With PBEsol, we obtain for BaFe2HfO6 (P4/mmm) (remark: doubtful) a volume per atom of 11 Å³ per atom.
With PET-OMat-S (machine-learned potential), we obtain for Pd3Zn3SnGe (Pm) (+1.2% biaxial strain in the (001) plane) an E_strain of 1.037 meV per atom and an average in-plane stress (σ_xx + σ_yy)/2 (tensile > 0) of 0.845 GPa.
With PBE+D3(BJ), we obtain for InGa3Se3S (P3m1) a calculated minimum direct band gap of 0.580 eV.
With PBE, we obtain for BaCaZr2O6 (Imm2) (-0.75% uniaxial strain along [100]) a volume per atom of 14 Å³ per atom.
With PBEsol, we obtain for FeNi2RuSi4 (Pm) (at 6 GPa) a volume per atom of 12 Å³ per atom.
Calculations on YLaCo2Si2 (P4mm) (at 6 GPa) with PBEsol yield a volume change of -6.265 %.
With PBEsol, we obtain for Na5InSe2S2 (P21) (+0.5% uniaxial strain along [001]) a distance from Na to its farthest first-shell neighbor of 3.719 Å and an average transverse strain of -0.206 %.
With r²SCAN+rVV10, we obtain for TiWO5 (I4mm) (remark: doubtful: it includes the strain energy of another functional's geometry) a formation energy per atom of -2.6 eV per atom.
Calculations on Co3RuSiGe (Pm) with r2SCAN yield a magnetic moment per atom of 0.5 μB per atom.
With r2SCAN, we obtain for HfTe2 (P-3m1) an electronic density of states near the Fermi level (within about 0.2 eV) of 0.223 states/eV per atom and an average band velocity magnitude at E_F of 4.714 10⁵ m/s.
With PET-OMAD-S (machine-learned potential), we obtain for Ti2Nb3CN4 (Immm) (+2.4% biaxial strain in the (010) plane, other dimensions held) an E_strain of 23.40 meV per atom and an average in-plane stress (σ_xx + σ_yy)/2 (tensile > 0) of 14.35 GPa.
With PBEsol, we obtain for Al4Cl7 (R-3m) (at 4 GPa) a volume per atom of 22 Å³ per atom.
With PBE, we obtain for CuPt-ordered Ga0.5Al0.5As (+1.5% uniaxial strain along [0001]) a calculated minimum direct band gap of 0.603 eV.
With PBEsol, we obtain for Mg3SnSe2Te2 (Pmmm) a calculated bandgap energy of 0.0 eV.
With LDA, we obtain for La2MnAlO6 (P4/mmm) (at 5 GPa) a calculated bandgap energy of 0.0 eV.
Calculations on MnCoNi2 (Pmmm) (-2.4% uniaxial strain along [100], other dimensions held) with PET-OMat-S (machine-learned potential) yield an E_strain of 4.597 meV per atom and a tension-positive uniaxial stress of -4.738 GPa.
Calculations on LiAuO (Fddd) with r2SCAN yield an average electron effective mass of 1.23 m_0.
Calculations on In6SbAs5 (P3m1) (-1% uniaxial strain along [0001]) with r²SCANh (remark: doubtful: the run may have ended in a false, metastable or unconverged electronic or spin state) yield a calculated minimum direct band gap of 0.268 eV.
In experiments on SiO2 (P3121), the volume is 12.62 Å³/atom (diffraction). With PBEsol, we obtain for SiO2 (C2/m) a volume per atom of 9 Å³ per atom.
With PBEsol, we obtain for Sr2TaSnO6 (P4/mmm) (at 5 GPa) an electronic density of states near the Fermi level (within about 0.2 eV) of 0.391 states/eV per atom.
Calculations on Mg5S2Se2Te (R3m) with PET-OMat-S (machine-learned potential) yield a Hill shear modulus of 15.58 GPa, a VRH Young's modulus of 41.85 GPa, a C11 of 66.73 GPa, a C12 of 35.77 GPa, a C13 of 29.51 GPa and a C33 of 76.37 GPa.
Calculations on Be5Zr (P6/mmm) with PBEsol yield a bulk resistivity × MFP, c direction of 19.04 10⁻¹⁶ Ω m².
Calculations on B5N3As2 (R3m) with PET-MAD-S 1.6 (machine-learned potential) yield a volume per atom of 9 Å³ per atom.
Calculations on Co2Pt2PdNi (C2/m) (+1% biaxial strain in the (001) plane) with PBE yield a calculated bandgap energy of 0.0 eV.